Computed values

SrBiS2F in #129 by PBE0@PBE (remark: doubtful: the k-points may have missed a band edge, or a crossing of bands) -> calculated smallest direct gap 1.850 eV [experiment: optical gap 1.07 eV (at an unstated temperature, by optical absorption, on a powder)]
TiSiC2 in #156, +4.5% [1-100] uniaxial strain by HSEsol -> calculated smallest direct gap 1.948 eV
Ce3ZrO8 in #15 by DFT (PBEsol) -> calculated smallest direct gap 1.977 eV
ordered RbBr0.75Cl0.25 in #229 by DFT (PBEsol) -> calculated smallest direct gap 4.196 eV
cubic perovskite BaTiO3, -1.5% [111] uniaxial strain by GW (G0W0 from PBE) -> calculated smallest direct gap 3.093 eV [experiment: unstrained BaTiO3 (Pm-3m): band gap 3.41 eV (thermal gap from high-temperature equilibrium conductivity (above 600 C), conductivity minimum vs PO2)]
CaCl2 in Fm-3m, +2% biaxial strain in the (001) plane by GW (G0W0 from PBE) -> calculated smallest direct gap 7.696 eV [experiment: unstrained CaCl2 (Pnnm): band gap 10.5 eV (single crystal, XPS and quantum yield)]
wurtzite-derived ZnSiN2 by hybrid DFT (HSE06) -> calculated smallest direct gap 5.153 eV
Y2GeSiO7 in C2/m, -1% uniaxial strain along [100] by HSE06@PBE -> calculated smallest direct gap 6.308 eV
GaAl2Sb3 in P3m1 by LDA (VWN) -> calculated smallest direct gap 0.373 eV
ordered RuGe0.5Si0.5 in #4 by HSE03 -> calculated smallest direct gap 0.566 eV [experiment: RuGe0.5Si0.5 (alloy, P213): band gap 0.2 eV (electrical transport)]
FeSeS in Pmn21, -1.2% biaxial strain in the (100) plane by hybrid DFT (HSE06) -> calculated smallest direct gap 2.291 eV
SrFe2ZrO6 in #155 by HSEsol -> calculated smallest direct gap 3.647 eV, maximum site-projected spin moment 4.100 Bohr magnetons
AgBr in F-43m, +1.5% biaxial strain in the (001) plane, other dimensions held by DFT (r2SCAN) -> calculated smallest direct gap 1.510 eV [experiment: unstrained AgBr (phase not stated): smallest direct gap 4.44 eV (4.2 K, exciton peak plus binding energy, optical absorption)]
ordered Ge0.75Si0.25O2 in #65, under biaxial strain of +1.5% in the (001) plane, other dimensions fixed by HSE06@PBE -> calculated smallest direct gap 3.941 eV
15R-ZnS by PW91+U -> calculated smallest direct gap 2.640 eV [experiment: ZnS (sphalerite, F-43m): band gap 3.6 eV]
cubic BaZrO3 in Pm-3m, +2.4% biaxial strain in the (110) plane by PBE0@PBE -> calculated smallest direct gap 5.649 eV [experiment: unstrained BaZrO3 (cubic perovskite, Pm-3m): smallest direct gap 4.89 eV (UV-visible transmittance)]